Calculated properties

TiO2(H), temperature: 300
functional: Boltzmann equation in r2SCAN
mean lattice thermal conductivity at 300 K by the Boltzmann equation in r2SCAN: 5.64 W/(m K)
lattice thermal conductivity in r2SCAN at 300 K in the worst direction: 3.98 W/(m K)
ratio of the lattice thermal conductivity in r2SCAN at 300 K in the best direction to that in the worst: 2.2
mean width of the phonons, as a share of their frequency, in r2SCAN at 300 K: 4.6 %
share of the lattice thermal conductivity that is tunnelling between modes at 300 K by the Boltzmann equation in r2SCAN: 10.68 %
lab value: TiO2 (rutile, P42/mnm): thermal conductivity 6.69 W/(m K)

β-Y2Si2O7 [C2/m], temperature: 300
functional: Boltzmann equation in r2SCAN
mean lattice thermal conductivity at 300 K by the Boltzmann equation in r2SCAN: 8.27 W/(m K)
lattice thermal conductivity in its worst direction at 300 K by the Boltzmann equation in r2SCAN: 6.15 W/(m K)
ratio of the best direction's lattice thermal conductivity to the worst's at 300 K by the Boltzmann equation in r2SCAN: 1.73
mean width of the phonons, as a share of their frequency, at 300 K by the Boltzmann equation in r2SCAN: 1.70 %
share of the lattice thermal conductivity that is tunnelling between modes at 300 K by the Boltzmann equation in r2SCAN: 4.00 %
lab value: thermal conductivity 6.5 W/(m K) (polycrystal, 295 K, TDTR on single grains)

AlGaO3 [R3c], temperature: 300
functional: Boltzmann equation in r2SCAN
mean lattice thermal conductivity at 300 K by the Boltzmann equation in r2SCAN: 17.16 W/(m K)
lattice thermal conductivity in r2SCAN at 300 K in the worst direction: 16.2 W/(m K)
ratio of the best direction's lattice thermal conductivity to the worst's at 300 K by the Boltzmann equation in r2SCAN: 1.18
mean width of the phonons, as a share of their frequency, at 300 K by the Boltzmann equation in r2SCAN: 1.30 %
share of the lattice thermal conductivity that is tunnelling between modes at 300 K by the Boltzmann equation in r2SCAN: 3.00 %

Si2AsP [R3m], temperature: 300
functional: Boltzmann equation in r2SCAN+rVV10
mean lattice thermal conductivity at 300 K by the Boltzmann equation in r2SCAN: 63.42 W/(m K)
lattice thermal conductivity in its worst direction at 300 K by the Boltzmann equation in r2SCAN: 3.86 W/(m K)
ratio of the lattice thermal conductivity in r2SCAN with dispersion forces at 300 K in the best direction to that in the worst: 24.2
mean width of the phonons, as a share of their frequency, in r2SCAN with dispersion forces at 300 K: 0.4 %
share of the lattice thermal conductivity that is tunnelling between modes at 300 K by the Boltzmann equation in r2SCAN: 0.05 %

In4S3 [Pnnm], temperature: 300
functional: Boltzmann equation in r2SCAN
mean lattice thermal conductivity at 300 K by the Boltzmann equation in r2SCAN: 0.70 W/(m K)
mean width of the phonons, as a share of their frequency, at 300 K by the Boltzmann equation in r2SCAN: 4.83 %
share of the lattice thermal conductivity that is tunnelling between modes at 300 K by the Boltzmann equation in r2SCAN: 21.13 %

AlYO3 perovskite, temperature: 300, grain: 20
functional: Boltzmann equation in r2SCAN
mean lattice thermal conductivity at 300 K by the Boltzmann equation in r2SCAN: 11.38 W/(m K)
lattice thermal conductivity in its worst direction at 300 K by the Boltzmann equation in r2SCAN: 9.90 W/(m K)
ratio of the best direction's lattice thermal conductivity to the worst's at 300 K by the Boltzmann equation in r2SCAN: 1.27
mean width of the phonons, as a share of their frequency, at 300 K by the Boltzmann equation in r2SCAN: 1.53 %
share of the lattice thermal conductivity that is tunnelling between modes at 300 K by the Boltzmann equation in r2SCAN: 5.29 %
mean lattice thermal conductivity in r2SCAN at 300 K in grains of 20 nm: 4.1 W/(m K)
lab value: thermal conductivity 11 W/(m K) (orthorhombic, single crystal, 300 K, undoped)

Sn4CaTe5 [I4/m], temperature: 300
functional: Boltzmann equation in r2SCAN+rVV10
mean lattice thermal conductivity at 300 K by the Boltzmann equation in r2SCAN: 1.38 W/(m K)
lattice thermal conductivity in its worst direction at 300 K by the Boltzmann equation in r2SCAN: 1.18 W/(m K)
ratio of the best direction's lattice thermal conductivity to the worst's at 300 K by the Boltzmann equation in r2SCAN: 1.51
mean width of the phonons, as a share of their frequency, at 300 K by the Boltzmann equation in r2SCAN: 5.33 %
share of the lattice thermal conductivity that is tunnelling between modes at 300 K by the Boltzmann equation in r2SCAN: 24.22 %

Al2PbO4 [P21], temperature: 300
functional: Boltzmann equation in r2SCAN
mean lattice thermal conductivity at 300 K by the Boltzmann equation in r2SCAN: 2.19 W/(m K)
lattice thermal conductivity in its worst direction at 300 K by the Boltzmann equation in r2SCAN: 2.07 W/(m K)
ratio of the best direction's lattice thermal conductivity to the worst's at 300 K by the Boltzmann equation in r2SCAN: 1.15
mean width of the phonons, as a share of their frequency, in r2SCAN at 300 K: 2.6 %
share of the lattice thermal conductivity that is tunnelling between modes at 300 K by the Boltzmann equation in r2SCAN: 26.00 %